crystal, space group, system, observed, functional, remark, result
La2Ni2Zn, Immm, -, -, PET-OMat-S (machine-learned potential), -, volume 20.6 Å³/atom
Hg2Mg2S3Se, Pm, -, -, DFT (PBEsol), doubtful, static dielectric constant 12.3
La3SnO, Pm-3m, +1.6% biaxial strain in the (001) plane, -, DFT (PBEsol), -, volume 25.4 Å³/atom
AgCuSc2Se4, I-42m, -, -, HISS+SOC, -, calculated band gap 2.66 eV
Ag2LaZn, R-3m, -, -, HSE06 hybrid DFT, -, volume 23.0 Å³/atom
GeMg2PSb3Si, P1, -, -, HSE06 hybrid DFT, -, longitudinal speed of sound in a polycrystal 4.599 km/s; transverse speed of sound in a polycrystal 2.479 km/s; elastic Debye temperature 271.3 K
BaFMgP, P4/nmm, -, -, MS-PBEl, -, calculated smallest direct gap 2.114 eV
BaK2Sb2Sr, P-4m2, -, -, DFT (PBEsol), -, volume 43.1 Å³/atom
InN, P-6m2, -, "InN (F-43m): highest zone-centre phonon 457 cm⁻¹ (film, Raman scattering)", DFT-LDA, without LO-TO splitting, highest zone-center phonon 307 cm-1
Mg2Ge2PBiAs2, C2, -, -, rev-vdW-DF2, -, calculated band gap 0.34 eV
FrK2TaO4, I-42m, -, -, HISS, -, calculated band gap 5.78 eV
Ga5In2Sb7, R3m, -, -, HSE06 hybrid DFT, -, volume 30.6 Å³/atom
AsS3Zn, C2/m, +1.5% (001) biaxial strain, -, PET-MAD-S 1.6+D3(BJ) (machine-learned potential), -, lowest optical phonon at the zone centre (negative if imaginary) 51.83 cm⁻¹
CrAs2, C2/m, +4.5% uniaxial strain along [001], -, r2SCAN meta-GGA, without LO-TO splitting, highest zone-center phonon 349 cm-1
SrPbSO6, P312, -, -, WC, -, volume 13.6 Å³/atom
zinc oxide (ZnO), F-43m, -, band gap 3.27 eV (zinc blende), PBEsol0, -, calculated band gap 3.07 eV
GeO4Ti, Cc, -1% (100) biaxial strain, -, r2SCAN meta-GGA, -, calculated band gap 4.73 eV
HgSiS, Pmn21, -, -, HSE06 hybrid DFT, -, calculated band gap 0.00 eV
ordered Sn0.6Ge0.1Si0.3, R3m, -, -, DFT-LDA, doubtful: it includes the strain energy of another functional's geometry, formation energy 0.14 eV/atom
CrLi3Mo2O6, C2/m, -, -, DFT (PBEsol), not the ground state, volume 8.8 Å³/atom
Sc2SbAs, R-3m, -, -, r2SCAN-L, -, density of states within about 0.2 eV of the Fermi level 0.160 states/eV per atom; mean Fermi velocity 6.206 10⁵ m/s
yttrium orthovanadate (YVO4), I4_1/amd, "-4.5% (001) biaxial strain, out-of-plane dimension fixed", "unstrained YVO4 (zircon type, I41/amd): refractive index 1.98 (at 589 nm, synthetic)", HSE06+BSE, -, binding energy of the lowest direct exciton 0.796 eV; refractive index at 589 nm with excitons 2.149
spinel titanium disulfide, -, -0.75% (110) biaxial strain, unstrained TiS2 (C2/m): volume 39.12 Å³/atom (diffraction), PBEsol0, -, volume 18.6 Å³/atom
C4S6, P2_1/c, -, -, r2SCAN+D3(BJ), -, lowest optical phonon at the zone centre (negative if imaginary) 52.12 cm⁻¹